tetragonal Sn$_{2}$PtIrMn$_{2}$ in P-4m2, tetragonal
functional: optB88-vdW
density of states within about 0.4 eV of the Fermi level: 0.776 states/eV per atom
spin polarisation near the Fermi level: -26.61 %
largest spin moment on one atom: 3.578 μB
expt.: MnPt0.5Ir0.5Sn (alloy, cubic half-Heusler, F-43m): ordered moment = 3.17 μB (for Mn, 2 K, powder neutron diffraction)